When InBiGaAlSb₄ (Aem2) ((100)-plane biaxial strain: -1%) is calculated with r²SCAN, the lattice parameter a is 9.185 Å, the b-axis length is 8.988 Å, the unit-cell parameter c is 13.13 Å, the ρ is 5.563 g/cm^3, the average distance from each atom to its closest neighbor is 2.746 Å and the distance from gallium to the closest atom in its first coordination shell is 2.685 Å.
We ran PET-OMat-S (machine-learned potential) on EuPbTe₂ (R3̄m) (uniaxially strained by +1.6% along [0001], zero transverse strain) and found that its E_strained − E_unstrained is 1.504 meV per atom and its uniaxial stress (tension positive) is 0.828 GPa.
We ran PET-OMat-S (machine-learned potential) on MoCo2Ge (Fm-3m) and found that its cell volume per atom is 12.7 Å^3/atom.
We ran PBE on a two-dimensional crystal of ZrS₂ (+1% in-plane biaxial strain) and found that its EA is 5.22 eV.
When HfTiO₄ (P2/c) (+1.6% (001) biaxial strain, out-of-plane dimension fixed) is calculated with PET-OMat-S (machine-learned potential), the E_strained − E_unstrained is 7.991 meV per atom and the direction-averaged in-plane stress σip (positive for tension) is 6.837 GPa.
When Al₃P₃N₈ (P6̄) (at p = 15 GPa) is calculated with LDA, the lattice parameter a is 7.555 Å, the unit-cell parameter c is 2.796 Å, the ρ is 3.435 g/cm^3, the average distance from each atom to its closest neighbor is 1.630 Å and the average of the 4 shortest interatomic distances from the P site is 1.638 Å.
We ran GW (G0W0@PBE) on Sc₂InAlN₄ (Pmmm) ((001)-plane biaxial strain: +1.5%) and found that its calculated bandgap energy is 1.56 eV.
When B2 YZn (Pm3̄m) is calculated with rSCAN, the average DOS within approximately ±0.2 eV of the Fermi level is 0.917 states/eV per atom and the ⟨vF⟩ is 3.790 10⁵ m/s.
We ran GLLB-SC on Zn₂SnGeO₆ (R3) and found that its CBM effective mass is 0.26 m_e.
When VMnB4 (Pmmm) (+2.4% biaxial strain in the (100) plane) is calculated with PBE, the cell volume per atom is 8.1 Å^3/atom.
We ran PBE on Sc₂InGaO₆ (R3) ((0001)-plane biaxial strain: +0.5%) and found that its E_strained − E_unstrained is 0.558 meV per atom and its direction-averaged in-plane stress σip (positive for tension) is 1.672 GPa.
When Ru2Co3Si10 (R-3m) is calculated with PET-OMat-S (machine-learned potential), the formation energy from the elements is -0.38 eV/atom.
We ran vdW-DF-cx on wurtzite GaP (P6₃mc) ((101̄0)-plane biaxial strain: +2%) (remark: without LO-TO splitting) and found that its highest phonon wavenumber at q = 0 (without LO–TO splitting) is 348 1/cm. In experiments on unstrained GaP (F-43m), the highest zone-centre phonon is 364.2 cm⁻¹ (far-infrared ellipsometry).
We ran PET-OMAD-S (machine-learned potential) on RuRhGa2 (Fm-3m) (on the lattice of RuCoGa2) and found that its B0 is 285 GPa.
When SnSi2Ge3 (Cm) is calculated with MACE-MPA-0 (machine-learned potential), the cell volume per atom is 24.0 Å^3/atom.
We ran LDA+SOC on rhombohedral Bi (R-3m) (remark: doubtful) and found that its average DOS within approximately ±0.4 eV of the Fermi level is 0.233 states/eV per atom.
When B2 AuCd (Pm3̄m) is calculated with PBE, the cell volume per atom is 19.4 Å^3/atom. Measurements on it find a volume of 18.30 Å³/atom (diffraction).
We ran LDA (VWN) on cubic diamond (C) (remark: doubtful: it includes the strain energy of another functional's geometry) and found that its energy relative to the P63/mmc phase is -8.73 meV per atom.
When C15 ThRu₂ is calculated with MACE-MPA-0 (machine-learned potential), the B0 is 177 GPa.
We ran LDA on monoclinic GaAlO3 (C2/m) and found that its lattice parameter a is 11.91 Å, its b-axis length is 2.939 Å, its unit-cell parameter c is 5.683 Å, its ρ is 4.982 g/cm^3, its average distance from each atom to its closest neighbor is 1.832 Å and its ∠(a, c) of the conventional cell is 104.2 °.
We ran LDA on a two-dimensional crystal of Zr₄S₄Te₃Se (in the unit cell of Sn₄S₄Te₃Se) and found that its VBM depth below vacuum is 5.13 eV.
When MnHg2Te3 (Cm) (+4.5% shear strain between [010] and [001]) is calculated with PBE, the net magnetic moment μ is 0.00 μB per atom.
We ran PBE+D3(BJ) on β-BiI (C2/m) ((001)-plane biaxial strain: +4.5%) and found that its calculated minimum direct energy gap is 0.367 eV. In experiments on BiI (C2/m), the band gap is 0.12 eV (at 316 K, by angle-resolved photoemission, on a single crystal).
When LiCu₇O₄ (C2/m) is calculated with PBEsol, the ρ is 5.735 g/cm^3, the average distance from each atom to its closest neighbor is 1.821 Å, the lattice parameter a is 5.959 Å, the b-axis length is 5.968 Å, the unit-cell parameter c is 8.401 Å and the ∠(a, c) of the conventional cell is 91.31 °.
We ran PBE on LaNi₂As₂ (P4/nmm) ((001)-plane biaxial strain: -1.2%) and found that its lattice parameter a is 4.221 Å, its unit-cell parameter c is 9.609 Å, its ρ is 7.876 g/cm^3, its average distance from each atom to its closest neighbor is 2.570 Å, its distance from nickel to the closest atom in its first coordination shell is 2.398 Å and its largest Ni–ligand distance in the first coordination shell is 2.445 Å. Measurements on unstrained LaNi2As2 (tetragonal CaBe2Ge2-type, P4/nmm) find c = 9.47 Å (diffraction).
When a sheet of ZrTiSe4 is calculated with GFN1-xTB (tight binding), the average DOS within approximately ±0.2 eV of the Fermi level is 0.581 states/eV per atom.
We ran r²SCAN on AgMnBO₃ (C2/c) and found that its highest spin moment of any atom is 4.520 μ_B.
When WMoS₂Se₂ (P3m1) (+2% (0001) biaxial strain, out-of-plane dimension fixed) is calculated with HSE06@PBE, the calculated bandgap energy is 0.72 eV. Experiment gives WMoS2Se2 (alloy, P63/mmc) an optical gap of 1.74 eV (nanostructure, UV-Vis absorbance).
When Ta₁₀Ge₃Si₃ (Fmm2) (under uniaxial strain of +2.4% in the [100] direction) is calculated with PBE, the cell volume per atom is 16.6 Å^3/atom.
When KLaZrTiO₆ (P2/m) is calculated with MACE-MPA-0 (machine-learned potential), the lowest optical-branch frequency at the BZ center (negative for an imaginary mode) is -237.1 1/cm.
We ran PBEsol on WMo3 (Cmmm) (-1.5% uniaxial strain along [010]) (remark: doubtful) and found that its E_strained − E_unstrained is 3.298 meV per atom.
We ran r²SCAN on PbCdTe₂ (R3̄m) (under uniaxial strain of -2.4% in the [0001] direction) and found that its E_strained − E_unstrained is 2.554 meV per atom and its uniaxial stress (tension positive) is -1.064 GPa.